DFT results

Ga4As3Sb (R3m), -0.8% biaxial strain in the (0001) plane by DFT (PBEsol) => energy difference ΔE with respect to the unstrained lattice 1.557 meV/atom, avg. in-plane stress (+ = tension) -1.170 GPa
monoclinic ZrSiN₂O (Cm) by mBJ => theoretical band-gap energy 3.83 eV
orthorhombic ordered Ga₀.₂₅Al₀.₇₅Sb (Pmm2) by r2SCAN meta-GGA => volume 28.3 Å³/atom
orthorhombic CuFeAsO₄ (Pnma) by PBE+U => lattice constant a 10.99 angstrom, unit-cell edge length b 6.203 angstrom, unit-cell edge length c 5.126 angstrom
tetragonal ordered Cd₀.₅Zn₀.₅O (P-4m2), +1.5% [100] uniaxial strain by DFT (PBE) => energy difference ΔE with respect to the unstrained lattice 0.692 meV/atom
cubic TiNiSi (F-43m) by LAK => theoretical lowest direct bandgap 1.715 eV
rhombohedral Ba₂Gd₃Al₉ (R3m) by PBE+U => volume 23.9 Å³/atom
rhombohedral Al₂NP (R3m), +0.75% (0001) biaxial strain by DFT (PBE) (remark: without LO-TO splitting) => highest Γ-point phonon frequency 630 cm⁻¹
cubic TlCl (Fm-3m) by PET-OMAD-S (machine-learned potential) => polycrystalline longitudinal sound velocity 2.213 km s⁻¹, transverse acoustic velocity vT in polycrystalline form 0.985 km s⁻¹, Debye temperature from elastic constants 104.5 K [observed: TlCl (CsCl type, Pm-3m): longitudinal speed of sound = 2.271 km/s (298 K, Hill average from single-crystal constants, ultrasonic pulse), transverse speed of sound = 1.159 km/s (298 K, Hill average from single-crystal constants, ultrasonic pulse); TlCl (Pm-3m): Debye temperature = 125 K (from elastic constants)]
orthorhombic SnSi₂O₆ (C222), at 7.5 GPa by r2SCAN meta-GGA => volume 14.7 Å³/atom
theta-Al2O3 (C2/m), +1.5% biaxial strain in the (001) plane by GW (G0W0@PBEsol) => theoretical lowest direct bandgap 7.015 eV [observed: unstrained Al2O3 (α, R-3c): band gap = 8.8 eV (300 K)]
NiAg2Cu4 (I4mm), at 4 GPa by DFT (PBEsol) => dilatation ΔV/V -2.425 %
CaWO4 (I41/amd) by PET-MAD-S 1.6 (machine-learned potential) => B0 80 GPa [observed: CaWO4 (scheelite, I41/a): bulk modulus = 74 GPa (powder, ADXRD in diamond-anvil cell)]
trigonal Mg₃Sb₂ (P-3m1), constrained to the Mg₃Bi₂ lattice by BLYP+D3(BJ) => G_Hill 14.30 GPa, E_VRH 37.66 GPa, C11 66.70 GPa, C12 29.83 GPa, C13 11.38 GPa, C33 70.40 GPa [observed: unstrained Mg3Sb2 (P-3m1): shear modulus = 15.7 GPa (resonant ultrasound spectroscopy), Young's modulus = 41 GPa (approximate value)]
orthorhombic Cs₂CuNbSe₄ (Fddd), at 0.5 GPa by DFT (PBEsol) => theoretical band-gap energy 1.65 eV
trigonal YGa₄AlN₆ (P3m1) by HSE06@PBE => theoretical lowest direct bandgap 2.901 eV